Crystal & Space group & Case & Functional & Remark & Result & observed \\
\hline
NaAg2AlF6 & Fm-3m & - & MS0 & - & energy of formation -2.39 eV per atom & - \\
MgMnAu3Sn & R3m & - & r²SCAN & not the ground state & density 11.21 g/cm³; mean distance to the nearest neighbour 2.856 Å; lattice constant a 5.517 Å; lattice constant c 13.30 Å; mean distance from Mn to its 6 nearest neighbours 2.730 Å; mean distance from Au to its 6 nearest neighbours 2.749 Å & - \\
Pb3Sn2Se4Te & R3m & +2.25% shear deformation between [0001] and [1-100] & HSE & - & calculated band gap 0.47 eV & - \\
CsCl-type VRu & - & [111] axis strained uniaxially by +4.5% & PET-OMAD-S (machine-learned potential) & - & energy relative to the unstrained cell 19.29 meV/atom; uniaxial stress, positive in tension 10.23 GPa & - \\
omeiite (OsAs2) & Pnnm & - & GGA-PBEsol & - & volume 16.8 Å³ per atom & volume 16.82 Å³/atom (diffraction) \\
S & C2221 & (001) biaxial strain, ε = -1.5% & DD-RSH-CAM & - & calculated band gap 3.38 eV & unstrained S (orthorhombic, Fddd): band gap 2.6 eV \\
TiCoCuGa & F-43m & at p = 4 GPa & r²SCAN & - & density of states within about 0.2 eV of the Fermi level 0.864 states/eV per atom; mean Fermi velocity 2.552 10⁵ m/s & - \\
BaCd2 & Fd-3m & at the lattice parameters of BaIn2 & PBEsol+D3(BJ) & - & density of states within about 0.2 eV of the Fermi level 0.962 states/eV per atom & - \\
vulcanite CuTe & Pmmn & (001) biaxial strain, ε = +4.5% & optPBE-vdW & - & lowest optical phonon at the zone centre (negative if imaginary) 64.81 cm⁻¹ & - \\
Zn2SnSiN4 & I-4 & (001) biaxial strain, ε = +2% & HSE & - & calculated band gap 2.66 eV & - \\
rhombohedral LaAlO3 & R-3c & - & r²SCAN & - & mean lattice thermal conductivity at 300 K 10.31 W/(m K); lattice thermal conductivity across the c axis at 300 K 9.632 W/(m K); lattice thermal conductivity along the c axis at 300 K 11.66 W/(m K); mean lattice thermal conductivity at 300 K with a single isotope of each element 10.32 W/(m K) & thermal conductivity 9 W/(m K) (295 K), thermal conductivity 32 W/(m K) (single crystal, substrate at superconducting YBCO bolometer operating temperature) \\
CaMn2As2 & P-3m1 & - & GGA-PBEsol & not the ground state & energy of formation -0.46 eV per atom & - \\